DFT results

According to HSE06 hybrid DFT, ordered IrNiGe0.5Si0.5 (P4mm) has a computed energy gap of 0.00 eV.
According to MACE-MPA-0 (machine-learned potential), As3 Hg1 O6 Tl1 (R3) has a lowest Γ-point phonon frequency excluding acoustic modes (imaginary reported as negative) of 40.59 cm^-1.
According to r2SCAN meta-GGA, MgHgPb2P4 (I-4) (remark: doubtful: two programs disagree under PBEsol) has a mean κ_lat (T = 300 K) of 3.838 W/m-K, an in-plane (⊥ c) lattice thermal conductivity at 300 K of 3.876 W/m-K and an average lattice thermal conductivity of the isotopically pure crystal at 300 K of 3.862 W/m-K.
At the r²SCAN+D3(BJ)+SOC level, ordered In0.4Ga0.4Al0.2As (R3m) shows an enthalpy of formation of -0.41 eV/atom.
According to r2SCAN meta-GGA, Mg2ZnN2 (magnesium zinc nitride) (I4/mmm) (under 12 GPa) has a computed smallest valence-to-conduction band gap at the same k-point of 0.583 eV.
According to DFT (PBEsol), zinc blende InP (F-43m) (+1.2% [110]/[001] shear strain) has a total energy per atom referenced to zero strain of 0.486 meV atom⁻¹ and a σ_shear of 0.521 GPa.
According to PET-OMat-S (machine-learned potential), Ca2Ni3Au (R-3m) has an elastic tensor component C44 of 40.43 GPa, a Poisson's ratio (Voigt–Reuss–Hill average) of 0.309, a polycrystalline P-wave velocity of 4.463 km/s, a polycrystalline shear wave velocity of 2.345 km/s and a Debye temperature ΘD from the average sound velocity of 304.5 K.
At the r2SCAN meta-GGA level, phenacite-type Ge3N4 (+2.4% [1-100]/[11-20] shear strain) (remark: without LO-TO splitting) shows a maximum zone-center phonon frequency (no LO-TO splitting) of 917 cm^-1. In the lab, unstrained Ge3N4 (Fd-3m) shows a highest zone-centre phonon of 856 cm⁻¹ (powder, Raman spectroscopy).